Computed values

[PBE0@PBE] SnC3 in P-4m2, +1.6% uniaxial strain along [001]: calculated min. direct gap = 2.160 eV
[DFT (LDA)] orthorhombic germanium(II) sulfide in Pnma: calculated bandgap = 0.77 eV; vs expt.: band gap 1.65 eV
[MACE-MPA-0 (machine-learned potential)] LiO3Cl in Pnma: heat of formation = -0.84 eV/atom; vs expt.: LiO3Cl (phase not stated): formation enthalpy -369 kJ/mol, or -0.7649 eV/atom (298 K)
[DFT-PBEsol] MnKH3 in Pm-3m, no spin (remark: doubtful): DOS within ~0.4 eV of E_F = 1.219 states/eV per atom
[HSE06@PBE] aluminium nitride in P6_3/mmc: calculated min. direct gap = 6.839 eV; vs expt.: AlN (F-43m): smallest direct gap 5.93 eV (film, spectroscopic ellipsometry)
[rev-vdW-DF2] PbGeO2 in Cmc2_1: average volume per atom = 16.5 Å³ per atom
[DFT-PBEsol] AlInCu2Te4 in I-4: average electron effective mass = 0.06 mₑ
[PBEsol+D3(BJ)] cubic perovskite lanthanum aluminum oxide, +1.6% biaxial strain in the (001) plane, other dimensions held: energy relative to the unstrained structure = 8.253 meV/atom, average in-plane normal stress (+ tensile, − compressive) = 7.438 GPa
[DFT-PBE] Mn2Pt in Immm, on the lattice of PtNi2: DOS within ~0.2 eV of E_F = 1.363 states/eV per atom, average v_F = 2.753 10⁵ m/s, spin polarisation in the vicinity of the Fermi level = -3.32 %, maximum local spin moment = 0.918 μB
[DFT (r2SCAN)] TiHfLaKO6 in F-43m (remark: doubtful): harmonic mean of the directional hole effective masses = 1.311 mₑ
[DFT (r2SCAN)] TiZr3O6Se2 in Pm, at 6 GPa: average volume per atom = 14.3 Å³ per atom
[DFT-PBEsol] Sn2SSe3, two-dimensional crystal (remark: doubtful): E_vac − E_VBM = 6.11 eV
[DFT (LDA)] Hf2ZrGeO8 in Cm: calculated min. direct gap = 1.980 eV
[DFT-PBE] 3C-carborundum in F-43m: calculated min. direct gap = 4.527 eV; vs expt.: smallest direct gap 6.0 eV (cubic, 300 K)
[DFT-PBEsol] LiAg2In in Fm-3m, on the lattice of LiAg2Ge: c44 = 58.60 GPa, free-carrier plasma energy averaged over all directions = 8.674 eV, ρ × λ (directional average) = 8.794 10⁻¹⁶ Ω m², Poisson's ratio ν_H in the Hill approximation = 0.400
[DFT-PBE] AlGaPSb in Pmm2: average volume per atom = 25.4 Å³ per atom